Computed values

HSE06 gives Gd7LuNi8O16 (P-1) a volume of 15.9 Å³ per atom.

r2SCAN+rVV10 gives monoclinic CrBi24Sb7Te48 (Cm) a volume of 35.5 Å³ per atom.

r2SCAN+rVV10 predicts that orthorhombic VTe3 (Cmcm) has a volume of 25.2 Å³ per atom.

As measured, PrIr3B2 (P6/mmm) has a volume of 13.60 Å³/atom (diffraction). r²SCAN gives PrIr3B2 (P6/mmm) a volume of 13.8 Å³ per atom.

r²SCAN gives orthorhombic IrMgSi (Pnma) a volume of 15.4 Å³ per atom.

r²SCAN gives triclinic WAl24B7N32 (P1) a volume of 9.7 Å³ per atom.

r2SCAN+rVV10 gives orthorhombic ThCaBr6 (Pmma) a volume of 29.1 Å³ per atom.

Measurements on Al4SiC4 (P63mc) find a volume of 11.20 Å³/atom (298 K, diffraction). r²SCAN predicts that orthorhombic Al4SiC4 (Pnma) has a volume of 11.1 Å³ per atom.

r2SCAN+rVV10 predicts that monoclinic Bi3LaS6 (P21/m) has a volume of 26.0 Å³ per atom.

r2SCAN+rVV10 predicts that orthorhombic SnZr3C (Pnma) (no spin) has a volume of 18.8 Å³ per atom.

r²SCAN predicts that Pd2Sb (Cmc21) has a volume of 17.6 Å³ per atom.

r²SCAN gives orthorhombic SnTa (Immm) a volume of 20.1 Å³ per atom.

In experiments on Pt3Mg (P4/mmm), the volume is 14.00 Å³/atom (diffraction). r²SCAN predicts that cubic Pt3Mg (Pm-3m) has a volume of 15.2 Å³ per atom.

r2SCAN+rVV10 predicts that monoclinic OsBi24Te23Se24 (Cm) has a volume of 31.8 Å³ per atom.

r²SCAN gives trigonal Ru15LiB24 (P3m1) a volume of 9.3 Å³ per atom.

In the lab, PdSi (Pnma) shows a volume of 14.65 Å³/atom (diffraction). r²SCAN gives MnP-type PdSi (Pnma) a volume of 14.8 Å³ per atom.

r²SCAN predicts that Hf3NbMn8 (P3m1) (no spin) has a volume of 13.5 Å³ per atom.

r2SCAN+rVV10 predicts that trigonal In2Te (P-3m1) has a volume of 34.4 Å³ per atom.

PBEsol predicts that tetragonal ZrSc4N4 (I4/m) has a volume of 12.6 Å³ per atom.

In experiments on Ba2SnO4 (I4/mmm), the volume is 16.17 Å³/atom (diffraction). r²SCAN predicts that K2NiF4-type barium orthostannate has a volume of 16.5 Å³ per atom.

r²SCAN gives Ca5Ge3H (I4/mcm) a volume of 23.9 Å³ per atom.

r2SCANh predicts that triclinic Ga7Cd8SbP8S8 (P1) has a volume of 23.0 Å³ per atom.

r²SCAN predicts that tetragonal Sc2Sr2Ge2O (I4/mmm) has a volume of 22.6 Å³ per atom.

In the lab, SrSnO3 (Pnma) shows a volume of 13.13 Å³/atom (diffraction). r²SCAN predicts that orthorhombic strontium stannate (Pnma) has a volume of 13.3 Å³ per atom.